## (112) orthorhombic MoIrSi surface (Pnma, no. 62)
r2SCAN meta-GGA results
vacuum work function: 4.78 eV

## monoclinic Sc2TiN3 (C2/m, no. 12)
r2SCAN meta-GGA results
compression modulus: 240 GPa

## tetragonal NaNi4P3 (P4/mmm, no. 123)
r2SCAN meta-GGA results
net spin moment: 0.00 μB/atom

## monoclinic Ti5Sn (P21/m, no. 11)
r2SCAN meta-GGA results
net spin moment: 0.00 μB/atom

## tetragonal LiOH (P4/nmm, no. 129)
r2SCAN+rVV10 results
calculated density: 1.56 g cm⁻³
E_coh per atom: 3.93 eV per atom
measured: density 1.46 g/cm³, cohesive energy 1111.1 kJ/mol, or 3.8387 eV per atom (298.15 K, atomisation enthalpy at 298 K)

## orthorhombic Sm2FeGe4 (Amm2, no. 38)
DFT (PBEsol) results
remark: 4f moments left out; the magnetic order is undecided
maximum local moment m_max: 0.60 Bohr magnetons
μ_0M_s: 0.00 T
absolute value of the spin polarization at EF: 0.00 %
energy change from FM to the most stable non-FM ordering: -2 meV per magnetic atom

## (01-1) triclinic ordered Hf0.875Zr0.125O2 surface (P1, no. 1)
r2SCAN meta-GGA results
remark: may be polar
surface energy σ: 1.64 J/m²

## monoclinic Ca3SiBr2 (C2/m, no. 12)
r2SCAN+rVV10 results
E_form: -1.41 eV per atom

## anti-Ruddlesden–Popper Ba4As2O
HSE06 hybrid DFT results
calculated smallest direct band-gap energy Eg,dir: 1.26 eV

## inverse trirutile Cr2WO6 (P42/mnm)
r2SCAN meta-GGA results
average volume per atom: 10.3 Å³ per atom
measured: volume 10.35 Å³/atom (diffraction)

## hexagonal Yb2Fe3O7 (P63/mmc, no. 194)
r2SCAN meta-GGA results
calculated density: 7.08 g cm⁻³
energy relative to competing phases: 18 meV per atom
E_coh per atom: 5.55 eV per atom
electronic DOS g(EF): 0.82 per eV per atom

## orthorhombic Sr6Ni (Pnma, no. 62)
r2SCAN meta-GGA results
compression modulus: 13 GPa

## monoclinic SbI (C2/m, no. 12)
r2SCAN+rVV10 results
calculated density: 5.36 g cm⁻³
energy relative to competing phases: 29 meV per atom
E_coh per atom: 2.31 eV per atom

## orthorhombic Ag2PbGeS4 (Ama2, no. 40)
r2SCAN meta-GGA results
calculated density: 5.68 g cm⁻³
energy relative to competing phases: -1 meV per atom
E_coh per atom: 3.44 eV per atom

## triclinic Cu2ZnSiTeS3 (P1, no. 1)
r2SCAN+rVV10 results
E_form: -0.52 eV per atom

## trigonal NaSnSbTe3 (P3m1, no. 156)
r2SCAN+rVV10 results
compression modulus: 35 GPa